{"formula": "BaSrBi6", "sg": "No. 123", "case": "-2% uniaxial strain along [100]", "xc": "PBEsol", "uniaxial stress σ (positive in tension) [GPa]": -0.490}
{"formula": "Sr2ZrRuO6", "sg": "No. 87", "case": "at 1.5 GPa", "xc": "r2SCAN", "near-Fermi-level density of states (DOS, window half-width ≈ 0.2 eV) [states/eV per atom]": 0.263, "electron spin polarization in an energy window around E_F [%]": -100, "max. atomic spin moment m_s [μ_B]": 1.490}
{"formula": "B2 RuGa", "experiment": "volume = 13.64 Å³/atom (diffraction)", "xc": "SCAN", "mean atomic volume [Å³ per atom]": 13}
{"formula": "Mg2Zn3O5", "sg": "Imm2", "xc": "RPBE", "orientationally averaged effective hole mass (harmonic average) [m0]": 1.232}
{"formula": "MgZnW2O8", "sg": "No. 3", "xc": "PET-OMAD-S (machine-learned potential)", "bulk modulus K [GPa]": 146}
{"formula": "Ge2HfTiO6", "sg": "No. 25", "xc": "PBE", "lattice parameter along the a axis [Å]": 3.909, "cell length b [Å]": 7.739, "cell parameter along the c axis [Å]": 4.467, "ρ [g cm⁻³]": 5.745, "average nearest-neighbor distance [Å]": 1.962}
{"formula": "Cs2HgCl4", "sg": "No. 4", "case": "-0.8% biaxial strain in the (010) plane", "xc": "PBEsol", "largest Cs–ligand distance in the first coordination shell [Å]": 4.344, "ε_⊥ (normal to the (010) plane) [%]": 0.576}
{"formula": "Eu3Y2Bi3", "sg": "No. 193", "xc": "PBE+U", "E_f [eV atom⁻¹]": -0.8}
{"formula": "AgAuPb4", "sg": "No. 97", "xc": "MACE-MPA-0 (machine-learned potential)", "mean atomic volume [Å³ per atom]": 27}
{"formula": "In2Al2N3P", "sg": "No. 25", "xc": "PBEsol", "near-Fermi-level density of states (DOS, window half-width ≈ 0.2 eV) [states/eV per atom]": 0.083}
{"formula": "CsBrF6", "sg": "No. 148", "case": "-0.75% uniaxial strain along [0001]", "experiment": "unstrained CsBrF6 (R-3): highest zone-centre phonon = 562 cm⁻¹ (powder, Raman)", "xc": "PBEsol", "remark": "without LO-TO splitting", "highest phonon wavenumber at q = 0 (without LO–TO splitting) [cm-1]": 552}
{"formula": "SnSi3", "sg": "No. 115", "case": "+3% biaxial strain in the (001) plane", "xc": "PET-OMat-S (machine-learned potential)", "wavenumber of the lowest-lying optical phonon at the Brillouin zone centre (negative if imaginary) [cm-1]": 106.5}
{"formula": "SnSiO4", "sg": "P2", "xc": "MACE-MPA-0 (machine-learned potential)", "remark": "without LO-TO splitting", "highest phonon wavenumber at q = 0 (without LO–TO splitting) [cm-1]": 1113}
{"formula": "CaRuO3", "sg": "I4/mcm", "xc": "r²SCAN+rVV10", "near-Fermi-level density of states (DOS, window half-width ≈ 0.2 eV) [states/eV per atom]": 0.302, "electron spin polarization in an energy window around E_F [%]": -96.87, "max. atomic spin moment m_s [μ_B]": 1.464}
{"formula": "ZnB4Ge", "sg": "No. 47", "case": "at 3 GPa", "xc": "r2SCAN", "calculated bandgap energy [eV]": 0.0}
{"formula": "LuScO3", "sg": "No. 156", "xc": "GW (G0W0@PBE)", "remark": "doubtful", "calculated minimum direct energy gap [eV]": 4.516}
{"formula": "Hf3Si3N8", "sg": "No. 44", "xc": "PET-OMat-S+D3(BJ) (machine-learned potential)", "mean atomic volume [Å³ per atom]": 11}
{"formula": "HfWO5", "sg": "I4mm", "xc": "PBE", "remark": "doubtful", "orientationally averaged effective hole mass (harmonic average) [m0]": 1.553}
{"formula": "Ge2ZrTiO6", "sg": "No. 107", "xc": "LDA", "calculated bandgap energy [eV]": 1.5}
{"formula": "HfW2TiO8", "sg": "No. 35", "case": "+1.5% biaxial strain in the (001) plane", "xc": "PBE", "lattice parameter along the a axis [Å]": 6.961, "cell length b [Å]": 6.982, "cell parameter along the c axis [Å]": 5.842, "ρ [g cm⁻³]": 8.445, "average nearest-neighbor distance [Å]": 1.999, "shortest Ti–X distance (X in the first shell) [Å]": 2.014}
{"formula": "TaWMo2Se8", "sg": "P-6m2", "case": "-2.4% biaxial strain in the (0001) plane", "xc": "r2SCAN", "near-Fermi-level density of states (DOS, window half-width ≈ 0.4 eV) [states/eV per atom]": 0.214}
{"formula": "CoSe", "sg": "No. 194", "case": "at 3 GPa", "experiment": "CoSe (P63/mmc) at ambient pressure: volume = 15.12 Å³/atom (diffraction)", "xc": "PET-OMat-S (machine-learned potential)", "mean atomic volume [Å³ per atom]": 14}
{"formula": "WMoO6", "sg": "No. 225", "case": "+3% biaxial strain in the (001) plane, other dimensions held", "xc": "PBEsol+U", "energy relative to the unstrained structure [meV/atom]": 39.70, "average in-plane stress (tensile positive) [GPa]": 15.14}
{"formula": "AuAlSe2", "sg": "No. 160", "xc": "PET-OMat-S (machine-learned potential)", "bulk modulus K [GPa]": 25}